r²SCAN+U+rVV10, without spin-orbit coupling, at 300 K run on monoclinic Ni1 O6 Sr2 U1 [P21/c] finished: electron DOS mass = 39.99 m_e, DOS effective mass md* for holes = 2.26 m_e
r²SCAN+rVV10 run on NiAs-type NiBi finished: compression modulus = 107 GPa
r²SCAN+rVV10 run on monoclinic Li1 Mo1 O6 V1 [Cm] finished: D_calc = 4.05 g/cc, E_compound − E_competing phases = 9 meV atom⁻¹, cohesive energy of the solid = 5.64 eV atom⁻¹
r²SCAN+D4 run on WTe2 [Pmn21] finished: Wulff shape elongation = 1.1, flatness of the minimum-surface-energy crystal shape = 3.87, largest {hkl} Wulff area fraction = 66 %, area-weighted mean surface energy from the Wulff construction = 0.33 J/m², nanoparticle formation energy (size 5 nm) = -0.022 eV atom⁻¹, equilibrium morphology sphericity = 0.68
r²SCAN run on TiTa2C2 [C2/c], (131) surface finished: surface energy per unit area = 2.24 J/m²
r²SCAN run on trigonal Fe7 Ni2 (01-13) surface [P-3m1] finished: surface energy per unit area = 2.36 J/m²
r²SCAN run on orthorhombic Ce1 Ge1 Ir1 (101) surface [Pnma] (remark: on (101), O next to Ce, H to Ce and Ir) finished: activation barrier Ea for H2O(ads) dissociation calculated with the r2SCAN functional = 0.08 eV, r2SCAN energy of H2O fragments coadsorbed on neighboring sites = -1.84 eV
r²SCAN+rVV10 run on NaMo3Se3 [P63/m] finished: compression modulus = 47 GPa
r²SCAN+U run on Mo31O45(SeO3) [R3] finished: D_calc = 6.56 g/cc, E_compound − E_competing phases = 60 meV atom⁻¹
r²SCAN run on TiTa2B2 [P4/mbm], (310) surface finished: workfunction = 4.23 eV
the study of a defect (r²SCAN+rVV10, against HSE06's band edges, with one trapped carrier's self-interaction removed) run on Mg5Te4Se [P3m1], Li on Mg's site finished: dopant formation energy at mid-gap = 0.13 eV
HSE06 run on Hg3Zn2TeSe4 [Imm2] finished: computed VBM–CBM gap = 0.25 eV
r²SCAN run on tetragonal Ga1 Ni4 Pt4 (301) surface [I4/mmm] finished: surface energy per unit area = 1.76 J/m²
r²SCAN run on monoclinic Ca2 Pd1 Si1 (010) surface [P21/m], slab: large finished: r2SCAN Ead(CO) = -1.797 eV
r²SCAN run on antiperovskite Mn3NiN [Pm-3m], neutral N vacancy finished: vacancy-induced change in total magnetic moment = 0.00 μ_B
r²SCAN run on orthorhombic O4 Pb1 Te1 [Pbcn] finished: formation energy = -1.18 eV atom⁻¹
r²SCAN run on cubic Al1 Cu1 Li1 Mg1 (110) surface [F-43m] finished: workfunction = 3.80 eV
r²SCAN run on orthorhombic Hf1 N4 Ti2 [Cmcm] finished: shear modulus G = 169 GPa, Young's modulus = 418 GPa
r²SCAN run on monoclinic Ba2 Ge1 P2 [P21/c] finished: atomic volume = 30.0 Å³ per atom
r²SCAN run on cubic Ba2 Ca1 O6 W1 [Fm-3m], non-spin-polarized finished: computed Eg (direct) = 3.32 eV; vs measured: Ba2 Ca1 O6 W1 (I4/m): optical gap 3.6 eV (at room temperature, from the onset of optical absorption)
r²SCAN+rVV10 run on orthorhombic O3 Rb2 V1 [Cmce] finished: atomic volume = 19.0 Å³ per atom
r²SCAN run on triclinic Au1 Ir7 N16 [P1] finished: formation energy = 0.44 eV atom⁻¹
r²SCAN run on monoclinic B8 Cu1 P8 Si15 (021) surface [C2] finished: surface energy per unit area = 1.48 J/m²
r²SCAN+D4 run on hexagonal Nb1 Te2 [P63/mmc], non-spin-polarized finished: atomic volume = 27.8 Å³ per atom; vs measured: Nb1 Te2 (C2/m): volume 26.20 Å³/atom (diffraction)
r²SCAN run on TbPdSb2 [P4/nmm] finished: D_calc = 8.99 g/cc, E_compound − E_competing phases = 65 meV atom⁻¹, density of states at the Fermi level = 0.55 per eV per atom
HSE06 run on Ca2HfO4 [Pbam] finished: computed Eg (direct) = 5.48 eV, computed Eg (with SOC) = 5.47 eV
r²SCAN run on Zr5Rh2In4 [Pbam], (100) surface finished: surface energy per unit area = 1.59 J/m²
r²SCAN+rVV10 run on zincblende MgSe finished: electron Fröhlich coupling constant α = 0.69, electron Fröhlich polaron binding energy E_pol = 29.9 meV, Fröhlich polaron mass for electrons = 0.240 m_e, dimensionless Fröhlich parameter α (holes) = 1.80, binding energy of the large hole polaron = 79.3 meV, effective mass of the large hole polaron = 2.077 m_e
r²SCAN run on Ti3N2 [C2/m], (40-1) surface finished: surface energy per unit area = 2.12 J/m²
r²SCAN run on monoclinic O6 W1 Y2 (013) surface [P2/c], on: cation (remark: with the H2O split) finished: adsorption energy of H2O at a cation site = -1.70 eV, H2O adsorption energy minus NH3 adsorption energy on a metal/metalloid cation = -0.43 eV
r²SCAN+rVV10 run on rhombohedral Al1 Co3 Sc2 (01-12) surface [R-3m] finished: surface energy per unit area = 2.28 J/m²
r²SCAN run on hexagonal Si1 Zr2 (10-10) surface [P-62m] finished: workfunction = 3.62 eV